At the LDA level, orthorhombic NiPtV in #47 ((001) plane strained biaxially by +1.5%) shows a density of states within about 0.2 eV of the Fermi energy of 0.852 states/eV per atom.

At the MACE-MPA-0 (machine-learned potential) level, rhombohedral ordered Sc0.5In0.5N in #166 ((0001) plane strained biaxially by -1%) (remark: without LO-TO splitting) shows a maximum zone-center phonon frequency (no LO-TO splitting) of 564 1/cm.

According to r²SCAN, Sr6N2BiAs in Fm-3m (on the lattice of Sr6N2BiSb) has a G_H of 38.94 GPa, an E_VRH of 90.42 GPa, an elastic modulus C11 of 100.3 GPa, an elastic modulus C12 of 16.55 GPa and an elastic modulus C44 of 37.11 GPa.

According to PBEsol, tetragonal Co2Ni2Pt3Ru in #99 has a heat of formation of 0.0 eV/atom.

At the EAM (force field) level, cubic Ta7W in #229 ((001) plane strained biaxially by +4.5%) shows a volume per atom of 18 Å3/atom.

At the PBEsol level, tetragonal CaZrO3 (calcium zirconate) in #99 shows a harmonic average of the effective mass of holes over crystal directions of 1.611 mₑ.

At the HSE06@PBE level, trigonal ordered Ga0.875Al0.125N in #156 shows a computed E_g (direct) of 3.382 eV.

At the PET-OMat-S (machine-learned potential) level, CdHgSSe in R3m shows a volume per atom of 28 Å3/atom.

At the PBEsol level, monoclinic ThTi2O6 (thorium titanate) in #15 (-0.5% axial strain in the [010] direction) shows a volume per atom of 12 Å3/atom. In experiments on unstrained ThTi2O6 (C2/c), the volume is 12.11 Å³/atom (diffraction).

At the HSE06 level, monoclinic ordered Ba0.5Ca0.5TiO3 in #6 (pressure: 12 GPa) shows a computed band gap E_g of 3.4 eV.

According to GLLB-SC, triclinic AgBr8In2Rb in #2 (pressure: 4 GPa) has a computed E_g (direct) of 2.312 eV.

At the PBE+D3 level, orthorhombic As2Ba2Ca in #36 ((001) plane strained biaxially by +3.6%) shows a conduction-band effective mass of 0.35 mₑ.

At the PBEsol level, WCrO6 in I4/mmm (at 7.5 GPa) (remark: doubtful) shows a density of states within about 0.4 eV of the Fermi energy of 0.340 states/eV per atom.

At the PET-OMAD-S (machine-learned potential) level, Ti4CN3 in R-3m (-1.5% biaxial strain in the (0001) plane) shows a volume per atom of 9 Å3/atom.

According to MACE-MPA-0+D3(BJ) (machine-learned potential), monoclinic ordered Mg0.5Zn0.5Cl2 in #12 ((100) plane strained biaxially by +0.8%) (remark: without LO-TO splitting) has a maximum zone-center phonon frequency (no LO-TO splitting) of 301 1/cm.

According to HSE06, wurtzite aluminum phosphide in #186 has a computed band gap E_g of 2.7 eV. Experimentally, AlP (F-43m) has a band gap of 2.52 eV.